Calculated properties

rhombohedral Tl2YSbS4 in R-3m by DFT (r2SCAN) → formation enthalpy -1.05 eV per atom
orthorhombic Li2FeO3 in Immm by r2SCAN+U → formation enthalpy -1.82 eV per atom
cubic ZrCu in Pm-3m by DFT (r2SCAN) → formation enthalpy -0.12 eV per atom
hexagonal potassium hexafluorogermanate in P63mc by DFT (r2SCAN) → formation enthalpy -3.00 eV per atom [measured: K2GeF6 (P-3m1): formation enthalpy = -2603 kJ/mol (at 298 K, by solution calorimetry)]
rhombohedral MnFe3Rh4 in R-3m by DFT (r2SCAN) → formation enthalpy -0.31 eV per atom
monoclinic lithium perrhenate (LiReO4) in P2/c by DFT (r2SCAN) → formation enthalpy -1.95 eV per atom [measured: LiReO4 (phase not stated): formation enthalpy = -1060.4 kJ/mol (298.15 K)]
inverse spinel magnesium indium sulfide in Imma by r2SCAN+rVV10 → formation enthalpy -1.05 eV per atom
rhombohedral cesium dibromochloride (CsBr2Cl) in R3m by r2SCAN+rVV10 → formation enthalpy -1.21 eV per atom
orthorhombic ScAlGe in Cmcm by DFT (r2SCAN) → formation enthalpy -0.64 eV per atom
tetragonal rutile tin dioxide by DFT (r2SCAN) → formation enthalpy -1.87 eV per atom [measured: formation enthalpy = -580.7 kJ/mol (tetragonal, 298 K)]
monoclinic BaSb2Te2S2 in P21/m by DFT (r2SCAN) → formation enthalpy -0.84 eV per atom
hexagonal lead(II) chloride (PbCl2) in P-62m by r2SCAN+rVV10 → formation enthalpy -1.45 eV per atom [measured: PbCl2 (Pnma): formation enthalpy = -359.4 kJ/mol (298 K)]
monoclinic indium tantalate by optB86b-vdW → formation enthalpy -2.52 eV per atom
AgGaBr4 in P-42c by HSE06+D3 → formation enthalpy -0.76 eV per atom
Rh2SbTe2 in P63/mmc by r2SCAN+rVV10 → formation enthalpy -0.46 eV per atom
orthorhombic Li5AsSe4Br2 in Amm2 by hybrid DFT (HSE06) → formation enthalpy -1.10 eV per atom
monoclinic yttrium sesquibromide (Y2Br3) in C2/m by rev-vdW-DF2 → formation enthalpy -1.58 eV per atom
orthorhombic PdS2 in Pbca by optB86b-vdW → formation enthalpy -0.31 eV per atom [measured: formation enthalpy = -19.4 kcal/mol (298 K)]
orthorhombic bismuth tellurochloride (BiTeCl) in Pnma by r2SCAN+rVV10 → formation enthalpy -0.66 eV per atom [measured: BiTeCl (P63mc): formation enthalpy = -165 kJ/mol (give or take 0.023, at 298 K, from vapour pressures)]
hexagonal MoBeB in P63/mmc by DFT (PBEsol) → formation enthalpy -0.42 eV per atom
orthorhombic SrMgIn2O5 in Cmcm by DFT (r2SCAN) → formation enthalpy -2.35 eV per atom
rhombohedral Tm2Cd2Zn15 in R-3m by DFT (r2SCAN) → formation enthalpy -0.23 eV per atom
trigonal KZn2ScTe4 in P-3m1 by DFT (r2SCAN) → formation enthalpy -0.99 eV per atom
orthorhombic Sr2BeTiO5 in Imma by DFT (r2SCAN) → formation enthalpy -3.21 eV per atom
tetragonal LiCu2Au in P4/nmm by DFT (r2SCAN) → formation enthalpy -0.17 eV per atom
tetragonal AgScSe2 in P-421m by DFT (r2SCAN) → formation enthalpy -1.25 eV per atom
monoclinic ScSbO4 in P2/c by hybrid DFT (HSE06) → formation enthalpy -2.41 eV per atom
monoclinic MoSb2O6 in Pc by r2SCAN+rVV10 → formation enthalpy -1.77 eV per atom
rhombohedral NaSr3TaO6 in R-3c by DFT (r2SCAN) → formation enthalpy -3.05 eV per atom
cubic MgS2 in Pa-3 by r2SCAN+rVV10 → formation enthalpy -1.14 eV per atom
BaAg2GeAs in I4mm by r2SCAN+rVV10 → formation enthalpy -0.52 eV per atom
TlF in Pbcm by r2SCAN+rVV10 → formation enthalpy -1.89 eV per atom [measured: formation enthalpy = -325.5 kJ/mol (rhomb, 298 K)]